With HSE06+D3, we obtain for C2H6Zn [P2_1/c] (remark: doubtful: two programs disagree under rVV10) a lattice parameter a of 3.979 Å and a lattice parameter c of 7.579 Å. When C2H6Zn (P21/c) is measured, a = 7.457 Å (single crystal, 150 K, single-crystal X-ray diffraction, on the paper's own axes).
With r2SCAN meta-GGA, we obtain for Pt4Pd [C2/m] (under 4 GPa) a lattice parameter a of 9.197 Å, a unit-cell parameter b of 2.767 Å, a lattice parameter c of 6.782 Å, a volumetric mass density of 19.62 g/cm^3, a mean nearest-neighbor separation of 2.749 Å and a shortest Pd nearest-neighbour distance of 2.758 Å.
Calculations on AuTa4C2As [P-6m2] (+1.6% (0001) biaxial strain) with r2SCAN meta-GGA yield a lattice parameter a of 3.312 Å, a lattice parameter c of 12.47 Å, a volumetric mass density of 14.29 g/cm^3, a mean nearest-neighbor separation of 2.350 Å, a shortest Ta nearest-neighbour distance of 2.200 Å and a maximum first-shell bond length around tantalum of 2.235 Å.
Calculations on CoZnKH6 [P312] with DFT (PBEsol) yield a lattice parameter a of 4.406 Å, a lattice parameter c of 5.605 Å, a volumetric mass density of 2.986 g/cm^3, a mean nearest-neighbor separation of 1.674 Å, a shortest K nearest-neighbour distance of 2.480 Å and a maximum first-shell bond length around potassium of 2.480 Å.
Calculations on Fe2Ca2Ge2N [C2/m] with DFT (PBEsol) yield a lattice parameter a of 10.64 Å, a unit-cell parameter b of 3.928 Å, a lattice parameter c of 6.871 Å, a volumetric mass density of 5.223 g/cm^3, a mean nearest-neighbor separation of 2.139 Å and a lattice angle β of the conventional cell of 129.0 °.
With r2SCAN meta-GGA, we obtain for Hg4MgS2Se3 [R3m] (-0.75% (0001) biaxial strain) a lattice parameter a of 4.235 Å, a lattice parameter c of 52.67 Å, a volumetric mass density of 6.866 g/cm^3, a mean nearest-neighbor separation of 2.583 Å, a shortest S nearest-neighbour distance of 2.522 Å and a maximum first-shell bond length around sulfur of 2.581 Å.
With r2SCAN meta-GGA, we obtain for Ti2V2C3 [R3m] (at 12 GPa) a lattice parameter a of 2.960 Å, a lattice parameter c of 28.02 Å, a volumetric mass density of 5.475 g/cm^3, a mean nearest-neighbor separation of 2.030 Å, a shortest C nearest-neighbour distance of 1.959 Å and a maximum first-shell bond length around carbon of 2.202 Å.
With r2SCAN meta-GGA, we obtain for CoPtNi2Si4 [Pm] (-1% uniaxial strain along [100]) a lattice parameter a of 5.156 Å, a unit-cell parameter b of 3.382 Å, a lattice parameter c of 5.759 Å, a volumetric mass density of 7.998 g/cm^3, a mean nearest-neighbor separation of 2.289 Å and a shortest Co nearest-neighbour distance of 2.290 Å.